formula & symmetry & case & method & remark & result & measured \\
\hline
ordered Ga$_{0.5}$Al$_{0.5}$As & #156 & +1% biaxial strain in the (0001) plane & HSE06 & - & calculated electronic band gap 1.46 eV & - \\
CaNa$_{2}$SiSTe$_{3}$ & #8 & on the lattice of CaAg2SiSTe3 & r²SCAN & - & average nearest-neighbor distance ⟨d$_{NN}$⟩ 2.441 angstrom; Na-site bond length averaged over the 4 nearest neighbours 2.802 angstrom & - \\
Ag$_{3}$AuSe$_{2}$ (silver gold selenide) & #155 & - & PBEsol & - & lowest ω$_{opt}$(Γ) (< 0 if imaginary) 21.21 cm^-1 & - \\
Li2CuAsS4 & I-42m & - & r²SCAN & - & electron effective mass 0.44 m_e & - \\
Sc5AgS8 & F-43m & - & optB86b-vdW & doubtful: it includes the strain energy of another functional's geometry & heat of formation -1.86 eV/atom & - \\
hafnium(IV) nitride (Hf$_{3}$N$_{4}$) & #12 & -0.75% biaxial strain in the (001) plane & r²SCAN & - & calculated electronic band gap 1.26 eV & unstrained Hf3N4 (cubic Th3P4 type, I-43d): band gap 1.8 eV (nearly direct; spectroscopy combined with theory, soft X-ray spectroscopy) \\
AsGa3N4 & R3m & - & HSE06 & - & lowest ω$_{opt}$(Γ) (< 0 if imaginary) -68.73 cm^-1 & - \\
Al$_{5}$NP$_{4}$ & #82 & - & GFN1-xTB (tight binding) & - & bulk modulus K 73 GPa & - \\
ScAgCuCd intermetallic & #216 & on the lattice of ScAgCuIn & LDA & - & N(E) within ~0.2 eV of E$_{F}$ 0.647 states/eV per atom; mean magnitude of the group velocity on the Fermi surface 4.989 10⁵ m/s & - \\
argutite (germania) & - & +1.5% shear strain between [001] and [110] & rigid-ion Morse (force field) & without LO-TO splitting & highest optical phonon frequency at Γ 975 cm^-1 & unstrained GeO2 (rutile-type, P42/mnm): highest zone-centre phonon 873 cm⁻¹ (300 K, micro-Raman spectroscopy) \\
Mg$_{6}$Te$_{5}$S & #6 & - & PBEsol & - & electron effective mass 0.21 m_e & - \\
MgTiCu4 & F-43m & on the lattice of MgHfCu4 & optPBE-vdW & - & lowest ω$_{opt}$(Γ) (< 0 if imaginary) 74.02 cm^-1 & - \\
wurtzite AlN & P63mc & +1% uniaxial strain along [0001], other dimensions held & PBEsol & - & calculated electronic band gap 4.06 eV & unstrained AlN (P63mc): band gap 6.23 eV (300 K) \\
Ir$_{2}$AuZn$_{3}$ intermetallic & #123 & - & PBEsol & - & average volume per atom 14.0 Å^3/atom & - \\
SrAg$_{3}$Ga$_{2}$ intermetallic & #191 & - & PBEsol & - & heat of formation -0.27 eV/atom & - \\
ThCs2Br5I & I4mm, tetragonal & -1.6% uniaxial strain parallel to [100] & r2SCAN+rVV10 & - & calculated electronic band gap 4.13 eV & - \\